Calculated properties

FeCoPtNi (space group Pmm2, #25) by PET-OMat-S (machine-learned potential) → volume per atom 12.4 Å³ per atom
InSc3AlN5 (space group Cm, #8) by PBEsol → volume per atom 10.9 Å³ per atom
Al2NP (space group P-4m2, #115) by LDA → volume per atom 14.3 Å³ per atom
YScAlN3 (space group P2/c, #13), 10 GPa by PET-MAD-S 1.6+D3(BJ) (machine-learned potential) → volume per atom 10.8 Å³ per atom
BaSrTiSnO6 (space group F-43m), -4.5% biaxial strain in the (001) plane by LDA → volume per atom 11.8 Å³ per atom
In4As3P (space group P-43m, #215) by GFN1-xTB (tight binding) → volume per atom 27.7 Å³ per atom
LaNbO4 (space group P-4m2, #115) by MACE-MPA-0+D3(BJ) (machine-learned potential) → volume per atom 12.4 Å³ per atom [lab value: LaNbO4 (C2/c): volume = 13.95 Å³/atom (diffraction)]
ScAlO3 (space group R3c), +0.8% biaxial strain in the (0001) plane by PET-OMat-S (machine-learned potential) → volume per atom 10.1 Å³ per atom [lab value: unstrained ScAlO3 (Pnma): volume = 9.30 Å³/atom (283 K, diffraction)]
wurtzite AlSb (space group P63mc) by LDA → volume per atom 28.4 Å³ per atom [lab value: AlSb (F-43m): volume = 28.86 Å³/atom (diffraction)]
Sc2C (space group P-3m1) by PBEsol → volume per atom 17.6 Å³ per atom
Ti3Te4 (space group C2/m, #12), (001) biaxial strain, ε = +0.5% by PBE → volume per atom 24.4 Å³ per atom
Ag11CuSn4 (space group Pm, #6) by PBE → volume per atom 19.0 Å³ per atom
RuCoSi4 (space group R-3m, #166), 8 GPa by PET-OMat-S (machine-learned potential) → volume per atom 13.4 Å³ per atom
AgAu3O2 (space group R-3m) by revPBE → volume per atom 18.8 Å³ per atom
MnFe4Co3 (space group Cmm2, #35), (001) biaxial strain, ε = -0.75% by MEAM (force field) → volume per atom 11.4 Å³ per atom
corundum-type Ga2O3, (0001) biaxial strain, ε = +0.8% by PBEsol → volume per atom 9.8 Å³ per atom [lab value: unstrained Ga2O3 (C2/m): volume = 10.44 Å³/atom (273 K, diffraction)]